Simulation summary

RuAl₂ (space group I4/mmm) by DFT-PBEsol → V/N 13.7 Å3/atom
zinc blende Si₀.₅Ge₀.₅, external pressure of 2 GPa by GFN1-xTB (tight binding) → V/N 22.6 Å3/atom
CuInO2 (space group P3m1), at 4 GPa by DFT-PBE → V/N 13.7 Å3/atom [experimental value: CuInO2 (R-3m) at ambient pressure: volume 13.60 Å³/atom (diffraction)]
HfO2 (space group P42/nmc), at 9 GPa by DFT-r2SCAN → V/N 10.5 Å3/atom [experimental value: HfO2 (P21/c) at ambient pressure: volume 11.53 Å³/atom (diffraction)]
Li₂CdZnP₂ (space group R3m) by PET-OMAD-S (machine-learned potential) → V/N 16.8 Å3/atom
SnGe₃Si₂N₈ (space group Pm) by DFT-PBEsol → V/N 12.3 Å3/atom
Ti₂NiSi₆ (space group I4/mmm) by DFT-PBEsol → V/N 15.0 Å3/atom
CaF2-type nickel disilicide, +2.4% isotropic strain within the (001) plane by DFT-PBE → V/N 13.7 Å3/atom [experimental value: unstrained NiSi2 (Fm-3m): volume 13.17 Å³/atom (diffraction)]
Ti2CGe MAX phase (space group P63/mmc) by PET-OMat-S (machine-learned potential) → V/N 13.4 Å3/atom
cubic ReO3 (space group Pm-3m), at 15 GPa by PET-OMat-S (machine-learned potential) → V/N 12.9 Å3/atom [experimental value: ReO3 (Pm-3m) at ambient pressure: volume 13.02 Å³/atom (diffraction)]
Sc₂PBr₂Cl (space group Pmmm) by PET-OMat-S (machine-learned potential) → V/N 24.9 Å3/atom
In3AlO6 (space group R32), R3 order with 38% unlike pairs by MACE-MPA-0 (machine-learned potential) → V/N 12.0 Å3/atom
CuPt-ordered InAlP2 (space group R3m) by TPSS → V/N 23.3 Å3/atom
beta-tin(IV) nitride (space group P6₃/m) by PBE+D3(BJ) → V/N 16.9 Å3/atom
CoNiSi4 (space group I41/amd) by DFT-PBEsol → V/N 12.6 Å3/atom
InGaNAs (space group P3m1), +3% uniaxial strain along [0001] by DFT-PBEsol → V/N 19.1 Å3/atom
rock salt sodium fluoride by PET-OMAD-S (machine-learned potential) → V/N 12.5 Å3/atom [experimental value: volume 12.44 Å³/atom (303 K, diffraction)]
PdCrO₂ (space group C2/m), +3% axial strain in the [010] direction by PET-OMat-S (machine-learned potential) (remark: doubtful: it relaxed to a cell whose proportions differ from the given one's by over 8%) → V/N 12.0 Å3/atom
Cu₂TlS₂ (space group I4/mmm) by DFT-PBEsol → V/N 18.2 Å3/atom [experimental value: volume 19.09 Å³/atom (diffraction)]
CsCl-type AgZn by DFT-r2SCAN → V/N 15.5 Å3/atom [experimental value: volume 15.72 Å³/atom (diffraction)]
PbHgTe2 (space group R-3m), at 2 GPa by DFT-r2SCAN → V/N 30.2 Å3/atom
perovskite potassium trifluoronickelate (space group Pm-3m), +0.8% isotropic strain within the (001) plane by RPBE (remark: doubtful) → V/N 14.0 Å3/atom
SnSSe (space group Cm) by PET-OMat-S+D3(BJ) (machine-learned potential) → V/N 24.3 Å3/atom
Hf₂Ti₂C₃N (space group R-3m), -1% isotropic strain within the (0001) plane by PET-OMat-S (machine-learned potential) → V/N 11.1 Å3/atom